Computed values

monoclinic SnSiO4 (Pc, #7), (010) facet, 5.3 Å film by DFT-PBEsol => theoretical band gap 2.70 eV
Al2Cu (Immm), (110) surface, 4.5 Å film by DFT (LDA) => theoretical band gap 0.00 eV; vs measured: bulk Al2Cu (Al2Cu type, I4/mcm): band gap 0 eV (a metal, no gap)
tetragonal germanium disulphide (I-42d, #122), (110) facet, 9.8 Å film by HSE06@PBE => theoretical band gap 3.10 eV; vs measured: bulk GeS2 (phase not stated): band gap 3.4 eV
tetragonal Pb4SnSe5 (I4/mmm, #139) by hybrid DFT (HSE06) (remark: doubtful: the step to a band edge, which was taken from another method's bands, may not hold here) => theoretical band gap 0.22 eV
tetragonal AISe, (110) facet, 6.6 Å film by HSEsol => theoretical band gap 2.21 eV; vs measured: bulk AgInSe2 (I-42d): band gap 1.18 eV
In4Te2SeS (Pm), sheet, 2 layers by PBE+D3(BJ) => theoretical band gap 0.72 eV
WIrO4 (Cmmm), (010) surface, 6.7 Å film by DFT (r2SCAN) => theoretical band gap 0.00 eV
Pd4S (P-421c) by DFT (r2SCAN) => theoretical band gap 0.00 eV
tetragonal In3As2Sb (I-4m2, #119), (100) facet, 8.8 Å film by DFT (LDA) => theoretical band gap 0.58 eV
orthorhombic Ga4AlP4As (Imm2, #44), (100) facet, 3.9 Å film by MS2 => theoretical band gap 1.99 eV
2H-WTe2 (P63/mmc), sheet, 1 layer by optB88-vdW => theoretical band gap 1.14 eV; vs measured: WTe2 (1T' monolayer, Pmn21): band gap 0.06 eV (monolayer, film, ARPES)
ferroelectric orthorhombic hafnium dioxide by DFT (LDA) => theoretical band gap 4.17 eV; vs measured: HfO2 (monoclinic, P21/c): band gap 5.7 eV
monoclinic WMoSi4 (C2/m, #12), (100) facet, 12.2 Å film by DFT-PBEsol => theoretical band gap 0.00 eV
orthorhombic InAl2SbAs2 (Imm2, #44), (100) facet, 6.3 Å film by DFT (LDA) (remark: doubtful: the gap is so narrow that the bands may be crossed or inverted) => theoretical band gap 0.05 eV
orthorhombic Cd2Zn2Se3S (Fmm2, #42) by PBE0@PBE => theoretical band gap 2.37 eV
MoGeSi (Pmn21), (100) surface, 5.0 Å film by DFT (LDA) => theoretical band gap 0.00 eV
ilmenite-type magnesium metasilicate, (0001) facet, 9.1 Å film by PBE0@PBE => theoretical band gap 6.27 eV; vs measured: bulk MgSiO3 (enstatite, Pbca): band gap 8.8 eV (300 K, normal-incidence specular reflectance)
orthorhombic MgZn2SeTe2 (Imm2, #44), (100) facet, 6.4 Å film by PBE0@PBE => theoretical band gap 3.25 eV
monoclinic MoSSe (Cm, #8), 2D form, 1 layer by rSCAN => theoretical band gap 1.64 eV; vs measured: MoSSe (P3m1): optical gap 1.78 eV (film, 1 layer, 0 K, photoluminescence of the neutral exciton)
ferroelectric lithium metaniobate (R3c, #161), (11-20) facet, 7.7 Å film by HSE06@PBE => theoretical band gap 4.85 eV; vs measured: bulk LiNbO3 (R3c): band gap 3.97 eV (optical absorption edge)
monoclinic Ga3SeS2 (C2/m, #12) by PBE+D3(BJ) => theoretical band gap 1.17 eV
orthorhombic Hg2ZnTe3 (Imm2, #44), (010) facet, 6.9 Å film by HSEsol => theoretical band gap 1.67 eV
IrCoAl2, (110)-oriented film, about 8 Å thick by PW91 => theoretical band gap 0.00 eV
vacancy-ordered double perovskite rubidium hexabromostannate(IV) by DFT-PBE => theoretical band gap 1.31 eV
germanium, (111) facet, 16.6 Å film, hydrogen-capped by HSEsol => theoretical band gap 0.78 eV
tetragonal CdIn (P4/nmm, #129), (110) facet, 8.9 Å film by LDA (VWN) => theoretical band gap 0.00 eV
tetragonal VMoC (I-4m2, #119), (100) facet, 8.3 Å film by DFT (LDA) => theoretical band gap 0.00 eV; vs measured: bulk VMoC (hexagonal): band gap 0 eV (a metal, no gap)
LiSiNO (Pca21), (100) surface, 7.8 Å film by rev-vdW-DF2 => theoretical band gap 3.48 eV
tetragonal HfVPd2Ni4Ge4 (I4mm, #107) by DFT-PBEsol => theoretical band gap 0.00 eV
monoclinic Bi3SbSe2Te4 (Cm, #8), (010) facet, 4.3 Å film by DFT-PBE => theoretical band gap 1.15 eV
orthorhombic Sn2SiGe (Imm2, #44) by optB86b-vdW => theoretical band gap 0.00 eV
D03 TaW3, (110) facet, 4.5 Å film by DFT (LDA) => theoretical band gap 0.00 eV